Calculated properties

Formula & Space group & System & Functional & Remark & Result & experiment \\
\hline
SnSi₂O₆ & C2, #5 & in the unit cell of GeSi₂O₆ & PBEsol+D3(BJ) & - & mean electron mass 0.51 electron masses & - \\
TaAs (tantalum monoarsenide) & I4₁md, #109 & - & SevenNet-0+D3(BJ) (machine-learned potential) & - & volume 17 Å³ per atom & - \\
cassiterite (stannic oxide) & - & ε_biax = -2% in the (110) plane & DFT-PBEsol & - & calculated band gap 1.4 eV & unstrained SnO2 (P42/mnm): band gap = 3.6 eV (bulk) \\
yttrium cadmium selenide Y₂CdSe₄ & Fd-3m, #227 & under an applied pressure of 1.5 GPa & DFT (LDA) & - & lattice constant a 11.39 Å; density 5.444 g/cm³; mean distance to the nearest neighbour 2.637 Å & Y2CdSe4 (Fd-3m) at ambient pressure: a = 11.66 Å (experimental value from ICSD) \\
PbHfO₂S & P4/mmm, #123 & - & rev-vdW-DF2 & - & calculated smallest direct gap 1.520 eV & - \\
Sr-Co compound SrCo₂ & Fd-3m, #227 & - & DFT-PBEsol & - & density of states within about 0.2 eV of the Fermi level 1.544 states/eV per atom; spin polarisation near the Fermi level -69.27 %; shear modulus (Hill average) 15.77 GPa; Young's modulus (Hill average) 44.43 GPa; elastic constant C11 96.94 GPa; elastic constant C12 72.95 GPa & - \\
potassium lanthanum ruthenium oxide KLaRu₂O₆ & Amm2, #38 & ε_biax = +4.5% in the (001) plane & DFT-PBEsol & - & lowest optical phonon at the zone centre (negative if imaginary) 93.94 cm⁻¹ & - \\
hafnium titanium oxide Hf₂TiO₆ & I4/mmm, #139 & under an applied pressure of 4 GPa & DFT (r2SCAN) & - & lattice constant a 3.494 Å; lattice constant c 14.82 Å; density 9.194 g/cm³; mean distance to the nearest neighbour 2.131 Å; mean distance from the Ti site to its 8 nearest neighbours 2.113 Å & - \\
Ba2BiNbO6 & P4/mmm & - & PET-OMAD-S (machine-learned potential) & - & volume 16 Å³ per atom & - \\
In-Al compound InAl₂ & P-3m1, #164 & - & PET-OMAD-S (machine-learned potential) & - & energy of formation 0.1 eV per atom & - \\
cadmium iron oxide CdFeO₂ & Pmmm, #47 & - & DFT-PBE & - & calculated band gap 0.0 eV & - \\
Ti2N2O & Cmc21 & - & DFT-PBE & - & mean electron mass 0.94 electron masses & - \\
alpha-germanium monotelluride & R3m, #160 & - & PET-MAD-S 1.6 (machine-learned potential) & without LO-TO splitting & top optical phonon 147 cm⁻¹ & highest zone-centre phonon = 122 cm⁻¹ (rhombohedral, A1 mode, Raman) \\
aluminum gallium oxide AlGaO₃ & R32, #155 & - & MACE-MPA-0 (machine-learned potential) & - & volume 9 Å³ per atom & - \\
silver cobalt fluoride Ag₂CoF₅ & C2/c, #15 & - & PBE+U & - & calculated gap between filled and empty bands at the mesh's k-points, which can be wider than the band gap (0 if under 0.1 eV) 0.68 eV & - \\
cadmium zinc selenide CdZnSe₂ & R3m, #160 & - & SevenNet-l3i5+D3(BJ) (machine-learned potential) & - & elastic constant C44 12.23 GPa; Poisson's ratio (Hill average) 0.376; longitudinal speed of sound in a polycrystal 3.668 km/s; transverse speed of sound in a polycrystal 1.635 km/s; elastic Debye temperature 186.2 K & - \\
Bi2Te2S & R-3m & -0.8% biaxial strain in the (0001) plane & GW (G0W0 from PBE) & - & calculated smallest direct gap 0.411 eV & unstrained Bi2Te2S (R-3m): band gap = 0.22 eV (polycrystal, from the Seebeck coefficient against temperature) \\
half-Heusler VNiAs & F-43m, #216 & - & DFT-PBE & - & net moment 0.6 μB per atom & - \\
KAlH₄ (potassium aluminium hydride) & I-4m2, #119 & - & optB88-vdW & - & calculated band gap 3.8 eV & - \\
Ti-Ta-Co compound TiTa₃Co₈ & P-4m2, #115 & - & DFT (r2SCAN) & doubtful: it includes the strain energy of another functional's geometry & energy of formation -0.1 eV per atom & - \\
Cd3Hg2ZnTe6 & P3m1 & - & DFT (r2SCAN) & - & energy of formation -0.4 eV per atom & - \\
WS₂ (tungsten disulphide) & - & freestanding sheet & DFT (r2SCAN) & - & lattice constant a 3.182 Å; mean distance to the nearest neighbour 2.410 Å; height between the outermost atoms 3.119 Å; shortest distance from W to its first shell of neighbours 2.410 Å; longest distance from W to its first shell of neighbours 2.410 Å & - \\
Na-Eu-Cd compound Na₁₀EuCd₁₂ & I-43m, #217 & - & PBE+U & - & lattice constant a 11.28 Å & - \\
RuCo2Al & Fm-3m & - & DFT-PBEsol & - & volume 12 Å³ per atom & - \\